Calculated properties

At the r2SCAN+D3(BJ) level, a two-dimensional structure of Bi5SbTe9 (space group Cm) (1-layer-thick film) shows an ionization energy of 5.43 eV.
According to HSE06@PBE, an ordered Ga0.5Al0.5N(11-20) slab (space group P3m1) (slab thickness = 6.3 Å) has an ionization energy of 6.73 eV.
According to GGA-PBE, an indium(III) nitride(11-20) slab (slab thickness = 3.5 Å) has an ionization energy of 5.39 eV.
According to HSE06@PBE, an ordered Sn0.25Si0.75(100) slab (space group Pmn21) (6.0 Å film with H-terminated surfaces) has an ionization energy of 5.13 eV.
According to GGA-PBE, a sheet of WMoTeS3 (remark: doubtful) has an ionization energy of 4.88 eV.
According to HSE06@PBE, the (110) surface of chalcopyrite Ga2PAs (space group I-42d) (9.8 Å film) has an ionization energy of 5.50 eV.
According to HSE06@PBE, a sheet of WS2 (space group P63/mmc) (4 layers) has an ionization energy of 5.27 eV. Measurements on WS2 (R3m) find an ionisation energy of 5.74 eV (film, 1 layer).
According to PBE+D3, the (010) surface of GeSi2N4 (space group P21/m) (5.9 Å film) has an ionization energy of 6.19 eV.
According to HSE06@PBE, the (11-20) surface of CdZnSeTe (space group P3m1) (8.6 Å film) has an ionization energy of 6.07 eV.
At the rVV10 level, a PbFCl-type SrFBr(100) slab (slab thickness = 4.2 Å) shows an ionization energy of 7.07 eV.
At the GGA-PBEsol level, a double perovskite LiBa2ReO6(110) slab (slab thickness = 5.7 Å) shows an ionization energy of 5.41 eV.
According to DFT-LDA, a two-dimensional structure of 2H beta-gallium(II) selenide (thickness of 2 layers) has an ionization energy of 5.70 eV. In the lab, GaSe (phase not stated) shows an ionisation energy of 5.4 eV.
At the GGA-PBE level, a two-dimensional structure of ordered In0.5Ga0.5S0.5Se0.5 (space group R3m) (thickness of 2 layers) (remark: doubtful) shows an ionization energy of 6.20 eV.
According to HSE, a sheet of CrPS4 has an ionization energy of 6.64 eV.
At the rev-vdW-DF2 level, a sheet of alpha-GeSe (space group Pnma) (1 layer) shows an ionization energy of 4.67 eV. Experimentally, GeSe (orthorhombic (GeS-type, Pnma)) has an ionisation energy of 5.47 eV (photoemission).
At the DFT-LDA level, an In2GaPAs2(11-20) slab (space group P3m1) (slab thickness = 6.2 Å) shows an ionization energy of 5.15 eV.
According to GGA-PBE, the (11-20) surface of MgHg4S5 (space group R3m) (4.2 Å film) has an ionization energy of 5.78 eV.
At the HSE06@PBE level, a chalcopyrite MgSnAs2(110) slab (space group I-42d) (slab thickness = 6.5 Å) shows an ionization energy of 5.51 eV.
At the vdW-DF-cx level, an ordered Si0.5Ge0.5(100) slab (space group Pmma) (9.9 Å film with H-terminated surfaces) shows an ionization energy of 4.58 eV.
At the HSEsol level, an ordered Cd0.5Hg0.5S0.5Se0.5(11-20) slab (space group R3m) (slab thickness = 6.4 Å) shows an ionization energy of 6.18 eV.
According to HSE06+D3(BJ)-ATM, an ordered GaP0.4As0.4Sb0.2(100) slab (space group Imm2) (slab thickness = 8.0 Å) has an ionization energy of 5.05 eV.
According to TPSS, a sheet of LaBiO2I2 (remark: doubtful) has an ionization energy of 6.50 eV.
According to WC, a Cd2ZnS2Se(100) slab (space group Imm2) (slab thickness = 4.1 Å) has an ionization energy of 5.99 eV.
According to GGA-PBEsol, the (110) surface of anatase HfO2 (space group I41/amd) (7.0 Å film) has an ionization energy of 5.93 eV.
At the DFT-LDA level, the (110) surface of chalcopyrite CuInS2 (space group I-42d) (5.8 Å film) shows an ionization energy of 5.41 eV. In the lab, CuInS2 (I-42d) shows an ionisation energy of 5.05 eV.
At the PBE+D3(BJ) level, a two-dimensional structure of Sb4AsTe4Br (space group Cm) (thickness of 2 layers) (remark: doubtful) shows an ionization energy of 5.18 eV.
At the r²SCAN level, an aluminum oxide(11-20) slab (space group R3m) (slab thickness = 7.5 Å) shows an ionization energy of 6.95 eV.
At the GGA-PBE level, an ordered ZnS0.25Se0.25Te0.5(010) slab (space group Cm) (slab thickness = 4.2 Å) shows an ionization energy of 5.66 eV.
At the GGA-PBE level, a Sc2OSeTe(11-20) slab (space group R3m) (slab thickness = 3.7 Å) shows an ionization energy of 5.57 eV.
At the GGA-PBEsol level, the (11-20) surface of TlBiTe2 (space group R-3m) (9.0 Å film) shows an ionization energy of 4.49 eV.
At the GGA-PBEsol level, the (010) surface of MgV2O6 (space group C2/m) (5.2 Å film) shows an ionization energy of 7.64 eV.
According to GGA-PBE, a germanium(110) slab (8.0 Å film with H-terminated surfaces) has an ionization energy of 4.51 eV.